First-principles data

compound	space group	system	theory	remark	result	experiment
orthorhombic In2Al2PSb3	No. 25	-	DFT-PBEsol	doubtful	average electron effective mass 0.05 m_e	-
ScMnBC	P4mm	-	DFT (r2SCAN)	-	DOS near EF (about ±0.2 eV) 0.351 states/eV per atom; electron spin polarization in an energy window around EF -9.17 %; maximum atom-resolved spin moment 2.216 Bohr magnetons	-
tetragonal CdZnS2	No. 115	-	PBEsol+D3(BJ)	-	cell volume per atom 21.5 Å3/atom	-
hexagonal GaGe	No. 186	-	DFT-PBEsol	-	DOS near EF (about ±0.2 eV) 0.382 states/eV per atom	-
hexagonal WSbBr	No. 187	cell parameters taken from WAsBr	PBE+D3(BJ)	-	⟨dNN⟩ 2.695 angstrom; mean distance between the antimony site and the 3 closest atoms 2.762 angstrom	-
FeOCl	P2/c	-1.5% uniaxial strain along [100]	LDA+U	-	theoretical band gap 1.82 eV	unstrained FeOCl (Pmmn): band gap = 1.9 eV
hexagonal CuSn	No. 191	(0001)-plane biaxial strain: +2.4%	DFT-PBEsol	-	cell volume per atom 19.0 Å3/atom	unstrained CuSn (P63/mmc): volume = 19.33 Å³/atom (diffraction)
hexagonal TaCr5N6	No. 187	(0001)-plane biaxial strain: +3%	DFT-PBE	-	DOS near EF (about ±0.4 eV) 0.770 states/eV per atom; strain energy per atom 31.80 meV atom⁻¹; avg. in-plane stress (+ = tension) 18.79 GPa	-
tetragonal CdPbTe2	No. 123	pressure: 4 GPa	DFT (r2SCAN)	-	DOS near EF (about ±0.2 eV) 0.166 states/eV per atom; average electron speed at the Fermi level 5.726 10⁵ m/s	-
LaYBr3Cl3	P-6	+2.25% biaxial strain in the (0001) plane	DFT (LDA)	-	theoretical band gap 3.28 eV	-
CrW3C2N2	Fmm2	+2.4% biaxial strain in the (001) plane	DFT-PBEsol	-	cell volume per atom 10.0 Å3/atom	-
rhombohedral Sc6InN7	No. 166	-	DFT (LDA)	-	theoretical smallest direct gap 1.071 eV	-